At the r2SCAN meta-GGA level, V2GaC [P63/mmc] shows a bulk resistivity at room temperature of 22 micro-ohm cm. According to r2SCAN meta-GGA, Sb2 Sr1 Zn2 [P3̄m1] has a K0 of 48 GPa. At the r2SCAN+DMFT on the frontier bands at 600 K with U = 1.9 eV and J = 0.29 eV, paramagnetic level, MgRuO4 [P2/c] (u: 1.9, j: 0.29, bands: r2scan, kelvin: 600) shows a single-axis long-lived local moment of the paramagnetic phase with the frontier bands treated in DMFT of 1.9 μ_B. At the r2SCAN+U level, Fe1 Na1 O2 [I4̄2d] shows a volume per atom of 13 Å³ per atom. As measured, Fe1 Na1 O2 (Pna21) has a volume of 13.60 Å³/atom (diffraction). According to r2SCAN+rVV10, the (230) surface of Hg4Se3S [Pmn21] (remark: perhaps lowered by a distortion) has a γ_surf of 0.2 J/m². According to the Boltzmann equation for a metal (on r2SCAN's electron-phonon coupling, with PBEsol's spin-orbit correction), BiIn4Te3 [I4/mmm] has an electron mean free path λ at 300 K (r2SCAN, with any SOC correction) of 6.5 nm, a r2SCAN electron-phonon resistivity at 300 K, SOC-corrected where applicable of 24.67 micro-ohm cm, a r2SCAN resistivity of a square wire of width 8 nm at 300 K, including any spin-orbit correction of 34.6 micro-ohm cm, a Drude relaxation time at 300 K (r2SCAN, with any spin-orbit correction) of 6.3 fs, a ρ_max/ρ_min over crystal directions of 1.19 and a phonon-limited electrical resistivity at 300 K in the lowest-resistivity direction of 23.35 micro-ohm cm. At the r2SCAN+rVV10 level, MgAl2S4 [P-3m1] shows a formation energy from the elements of -1.4 eV per atom. At the optB86b-vdW level, Sn1 Te1 [Pnma] shows a D_calc of 6.43 g cm⁻³ and a formation energy ΔEcp relative to the most competing phases of 27 meV per atom. Experimentally, Sn1 Te1 (Fm-3m) has a density of 6.48 g/cm³. At the r2SCAN meta-GGA level, the (100) surface plane of Ag1 Ba1 In6 [P4/mmm] shows a γ_surf of 0.6 J/m². At the Meep, on r2SCAN level, AgZnGa [P3m1] shows a polarization extinction ratio (PER) of the wire grid at 193 nm of 3.9 dB and a wire-grid transmission for the passed polarisation at 193 nm of 23 %. According to Boltzmann equation in r2SCAN+rVV10, with Li's mass set to 23, As1 Ca1 Li1 [Pnma] (temperature: 300, mass of: Li, mass: 23.0) has a wave-like tunneling fraction of the lattice thermal conductivity at 300 K from the Boltzmann transport equation in r2SCAN with the mass of one element altered of 6.48 %, a relative weight of four-phonon processes in the scattering of heat-conducting phonons at 300 K after changing the mass of one atomic species (r2SCAN Boltzmann transport) of 9.9 %, a phonon MFP at 50% κL accumulation at 300 K from the r2SCAN BTE with the atomic mass of one element modified of 12.3 nm, a lattice thermal conductivity along the a axis at 300 K from the Boltzmann transport equation in r2SCAN with the atomic mass of one element changed of 3.64 W/m-K, a κl,b (300 K, BTE, r2SCAN, mass substitution on one element) of 4.86 W/m-K and a κL along c at 300 K (r2SCAN BTE, mass of one atomic species changed) of 3.48 W/m-K. According to r2SCAN+rVV10, Sr4GeAs4 [P-43n] has a formation energy from the elements of -1.2 eV per atom. At the Boltzmann equation in PET-OMat, on a structure that the potential relaxed and DFT didn't level, ZnGa2O4 [Fd-3m] (temperature: 300) shows an average phonon thermal conductivity at 300 K from Boltzmann transport with an ML potential of 18.52 W/m-K, a κL along the highest-κL direction (BTE, MLIP, 300 K) of 18.52 W/m-K, a smallest eigenvalue of κ_lat (ML potential, phonon BTE, T = 300 K) of 18.52 W/m-K, a ratio of maximum to minimum directional lattice thermal conductivity at 300 K from the Boltzmann transport equation with a machine learning interatomic potential of 1.00, an isotopically pure mean κL at 300 K (MLIP, BTE) of 18.79 W/m-K and a phonon ⟨Γ/ω⟩ at 300 K (MLIP, BTE) of 1.70 %. Measurements on it find a thermal conductivity of 19.46 W/(m K) (polycrystal, 295 K). At the r2SCAN+rVV10 level, FeSbS [P21/c] shows a LTC in the direction of easiest heat flow at 300 K from the phonon Boltzmann equation at the r2SCAN level of 20.41 W/m-K. According to Boltzmann equation in the hybrid HSE06, Cd1 Te5 Zn4 [I4̄] (temperature: 300) has a HSE06 lattice thermal conductivity κ_lat at 300 K, averaged over x, y and z of 8.59 W/m-K, a lattice thermal conductivity along the least conductive direction at 300 K (BTE, HSE06) of 8.38 W/m-K, an anisotropy factor κ_lat(max)/κ_lat(min) at T = 300 K from the BTE with the HSE06 hybrid functional of 1.04, a mean relative phonon linewidth at 300 K (BTE, HSE06) of 1.04 % and a κC/(κP + κC) at 300 K (phonon BTE, HSE06) of 1.28 %. At the r2SCAN+U level, Ni4TiGeO8 [F-43m] shows a mean free path at which the normalized cumulative κph reaches 0.5 at 300 K in r²SCAN+U BTE calculations of 132.0 nm and a Γ_4ph/Γ_total of heat-carrying phonons at 300 K (r2SCAN+U, BTE) of 3.1 %.